Q: What does HSE06 give for Ta-site Ag in AlCTa2 MAX phase (1 in 16)?
A: The substitutional energy is 3.57 eV.

Q: What does BEEF-vdW give for the trigonal CaSi2SrZn2(11-20) surface (P-3m1) (4.2 Å film)?
A: The density of states within about 0.2 eV of the Fermi energy is 0.264 states/eV per atom.

Task: estimate the r2SCAN+rVV10 result for the tetragonal CrPt5(110) surface (P4/mmm) (7.7 Å film) (remark: doubtful: it includes the strain energy of another functional's geometry).
Answer: specific surface energy 2.40 J/m^2

Q: What does r2SCAN+SOC give for the (110) surface of SrCaPdGa (Amm2) (10.7 Å film) (remark: doubtful: it includes the strain energy of another functional's geometry)?
A: The specific surface energy is 0.71 J/m^2.

Task: estimate the PBE0 result for Se substituting for V in B-V2O5 (C2/c) (1 in 8).
Answer: computed widest gap in the density of states around EF 1.843 eV, computed gap between the highest occupied and lowest unoccupied levels 1.843 eV, net spin magnetization integrated over the cell 1 μB and maximum spin magnetic moment on a single atom 0.152 μB
In experiments on undoped V2O5 (orthorhombic Pmmn), the optical gap is 2.11 eV (powder, 300 K, UV-vis diffuse reflectance).

Task: estimate the HSE06 result for a (0001)-oriented film of Co (about 15 Å thick, with Cu for the outermost Co) (remark: doubtful).
Answer: spin polarization around the Fermi energy -8.14 %

Q: What does HSE06 give for the rhombohedral ordered AlP0.5Sb0.5(11-20) surface (R3m) (10.3 Å film)?
A: The E_vac − E_CBM is 4.33 eV.

Q: What does SCAN+rVV10 give for a neutral missing Se atom (next to 2 Ti and 1 Zr) in a sheet of ordered Zr0.25Ti0.75Se2 (36-atom cell, from the pure elements) (remark: doubtful: it includes the strain energy of another functional's geometry)?
A: The E_form is 1.88 eV.

Q: What does PBEsol give for the rhombohedral HInK(11-20) surface (R-3m) (7.6 Å film)?
A: The vacuum work function is 2.67 eV.

Q: What does PBEsol+DMFT give for Ti-site Li in C54 Si2Ti (25% Li)?
A: The largest long-lived d-shell local moment in the paramagnetic state is 0.080 μB and the maximum short-time (τ = 0) d-shell moment is 1.647 μB.

Q: What does r²SCAN give for the rhombohedral Ga2In3P2Sb3(11-20) surface (R3m) (8.6 Å film)?
A: The ionisation energy is 4.99 eV.

Task: estimate the r²SCAN result for a neutral O vacancy (site 3 of 3) in Sr2FeNbO6 (P21/c) (40-atom cell) (remark: not the ground state).
Answer: greatest distance moved by any host atom 0.241 Å